Computed values

| Crystal | Space group | System | Theory | Remark | Result | experiment |
|---|---|---|---|---|---|---|
| Zn2Ni2NbTi | P-3m1 | - | HSE | - | heat of formation -0.2 eV/atom | - |
| GaAlCuS3Br | Cm | - | r²SCAN | - | D_calc 3.698 g cm⁻³; mean nearest-neighbour (NN) spacing 2.264 angstrom; cell length a 12.46 angstrom; b lattice parameter 3.694 angstrom; unit-cell parameter c 6.644 angstrom; cell angle beta (conventional cell) 98.97 ° | - |
| VCaO3 | Cmcm | - | GGA-PBEsol | - | atomic volume 16 Å³/atom | - |
| WMo2H3 | Cmcm | - | DFT-LDA | - | heat of formation -0.1 eV/atom | - |
| CdBa2B2O6 | C2/m | - | GGA-PBEsol | - | static k value 13 | - |
| SnSiSSe3 | P3m1 | - | r2SCAN+D3(BJ) | - | lowest optical-branch frequency at the BZ center (negative for an imaginary mode) 24.95 1/cm | - |
| BaSc2HfO6 | R3 | - | OFR2 | - | CBM effective mass 1.87 m₀ | - |
| wurtzite GaN | - | - | LAK | - | atomic volume 12 Å³/atom | volume 11.52 Å³/atom (diffraction) |
| Sc2SrBaTe6 | Cm | - | HSE | - | calculated band gap 1.7 eV | - |
| Ag3Pd5Ni2 | Pm | - | SevenNet-0 (machine-learned potential) | - | G_VRH 35.87 GPa; Young's modulus (Voigt–Reuss–Hill average) 98.97 GPa; maximum phonon frequency at Γ (simulation cell) 209.1 1/cm; enthalpy of mixing ΔH_mix from the R-3m end members Pd4Ni and Ag4Ni -23.65 meV atom⁻¹; VRH Poisson's ratio 0.380; longitudinal sound velocity vl (polycrystalline) 4.181 km/s | - |
| ScAsO4 | I41/a | - | r²SCAN | without LO-TO splitting | highest optical phonon frequency at Γ 817 1/cm | - |
| KRbSe | Pnma | - | HSE12s | - | CBM effective mass 0.29 m₀ | - |
| Ti6C | Cmmm | - | HSE12 | - | atomic volume 15 Å³/atom | - |
| Ga5N3As2 | R3m | on the lattice of Ga5N3P2 | GGA-PBEsol | - | lowest optical-branch frequency at the BZ center (negative for an imaginary mode) 34.64 1/cm | - |
| Bi2Mg2LiK | P4mm | - | r²SCAN | - | CBM effective mass 0.12 m₀ | - |
| FeCaOSe | P21 | - | HSE | - | atomic volume 19 Å³/atom | - |
| black phosphorus (P) | - | - | DFT-LDA | - | density of states within about 0.4 eV of the Fermi energy 0.086 states/eV per atom | - |
| TlIn3Br4 | Cmmm | - | rev-vdW-DF2 | doubtful | hole effective mass (harmonic mean over directions) 0.289 m₀ | - |
| ordered Hg0.5Zn0.5S | Pna21 | - | PET-MAD-S 1.6 (machine-learned potential) | without LO-TO splitting | highest optical phonon frequency at Γ 317 1/cm | - |
| ZrNbTi2N4 | Pmm2 | - | TM | doubtful: it includes the strain energy of another functional's geometry | heat of formation -1.6 eV/atom | - |
| half-Heusler CoVSb | - | at 2.5 GPa | WC | - | density of states within about 0.2 eV of the Fermi energy 1.249 states/eV per atom; Fermi-surface average of vF 1.121 10⁵ m/s; degree of spin polarisation around EF 95.27 %; largest single-site spin moment (m_max) 1.007 μ_B | - |
| Mg2GeO4 | I-42m | - | GGA-PBEsol | - | lowest optical-branch frequency at the BZ center (negative for an imaginary mode) 214.2 1/cm; direction-averaged optical dielectric constant 2.878; directionally averaged long-wavelength refractive index 1.696; optical birefringence (extraordinary minus ordinary) 0.039 | Mg2GeO4 (Fd-3m): refractive index 1.769 (powder, at 589 nm, grain immersion in white light) |
| VZrN2 | P-6 | - | PET-MAD-S 1.6 (machine-learned potential) | - | heat of formation -1.4 eV/atom | - |
| ZrGaCN | R3m | - | DFT-LDA | doubtful: it includes the strain energy of another functional's geometry | heat of formation -0.5 eV/atom | - |
| GaCuSTe | P-3m1 | - | r2SCAN+D3(BJ) | - | density of states within about 0.2 eV of the Fermi energy 0.619 states/eV per atom | - |
| Ta2AsPO10 | P-4m2 | - | GGA-PBEsol | doubtful: the cell and its end members may not have kept one structure | enthalpy of mixing ΔH_mix from the P4/nmm end members TaPO5 and TaAsO5 12.65 meV atom⁻¹ | - |
| KICl | Cm | - | WC | - | calculated minimum direct band gap 1.903 eV | - |
| Mg2Sr3BaSb3As | Cm | - | GGA-PBEsol | - | CBM effective mass 0.33 m₀ | - |
| CrGa2Se4 | P-3m1 | - | TM | doubtful: it includes the strain energy of another functional's geometry | heat of formation -0.5 eV/atom | - |
| VLaNaO4 | P4/nmm | -2.25% uniaxial strain along [001] | optB88-vdW | not the ground state | density of states within about 0.4 eV of the Fermi energy 0.416 states/eV per atom; degree of spin polarisation around EF 68.38 %; largest single-site spin moment (m_max) 0.787 μ_B | - |
| VTi3C2N2 | R-3m | - | GGA-PBEsol | - | C33 533.2 GPa; C44 222.4 GPa; VRH Poisson's ratio 0.218; longitudinal sound velocity vl (polycrystalline) 10.17 km/s; vt (polycrystal) 6.107 km/s; Debye temperature ΘD from the average sound velocity 954.4 K | - |
| PoAlGaS4 | I-4 | - | TM | - | calculated band gap 1.7 eV | - |